α-U: calculated and measured properties

### Poisson's ratio
| source | value | notes |
|---|---|---|
| BEEF-vdW | 0.178 | calculated |
| GGA-PBEsol | 0.202 | calculated |
| r²SCAN | 0.199 | calculated |
| PBEsol+SOC | 0.193 | calculated |
| MACE-MPA-0 (machine-learned potential) | 0.345 | calculated |
| expt. | 0.2 | alpha, polycrystal, 298 K |
| expt. | 0.2087 | α, polycrystal |
| expt. | 0.23 | polycrystal, 298 K, as cast |
| expt. | 0.21 | 298 K, cast |

### Density
| source | value | notes |
|---|---|---|
| r²SCAN | 20.17 g/cm³ | calculated |
| expt. | 18.95 g/cm³ | orthorhombic, 293 K |
| expt. | 19 g/cm³ | orthorhombic, 293 K |
| expt. | 19.04 g/cm³ | 298 K |
| expt. | 19.07 g/cm³ | theoretical density |

### Volume
| source | value | notes |
|---|---|---|
| PBEsol+SOC | 19.28 Å³/atom | calculated |
| BEEF-vdW | 20.21 Å³/atom | calculated |
| MACE-MPA-0 (machine-learned potential) | 19.55 Å³/atom | calculated |
| HSE | 19.21 Å³/atom | calculated |
| r²SCAN | 19.6 Å³/atom | calculated |
| SCAN | 18.67 Å³/atom | calculated |
| GGA-PBEsol | 19.06 Å³/atom | calculated |
| expt. | 20.75 Å³/atom | diffraction |

### Band gap
| source | value | notes |
|---|---|---|
| SCAN | 0.00 eV | calculated |
| BEEF-vdW | 0.00 eV | calculated |
| GGA-PBEsol | 0.00 eV | calculated |
| HSE | 0.00 eV | calculated |
| PBEsol+SOC | 0.00 eV | calculated |
| r²SCAN | 0.00 eV | calculated |
| expt. | 0 eV | orthorhombic, a metal, no gap |

### Young's modulus
| source | value | notes |
|---|---|---|
| MACE-MPA-0 (machine-learned potential) | 218.8 GPa | calculated |
| GGA-PBEsol | 305.6 GPa | calculated |
| r²SCAN | 292 GPa | calculated |
| PBEsol+SOC | 303 GPa | calculated |
| BEEF-vdW | 254.3 GPa | calculated |
| expt. | 205 GPa | polycrystal, 298 K, γ-extruded |
| expt. | 207 GPa | 298 K |
| expt. | 200 GPa | - |
| expt. | 208 GPa | orthorhombic, 298 K |

### Cohesive energy
| source | value | notes |
|---|---|---|
| r²SCAN | 5.46 eV/atom | calculated |
| expt. | 533 kJ/mol, or 5.52 eV per atom | sublimation enthalpy at 298 K |
| expt. | 5.42 eV per atom | heat of atomization |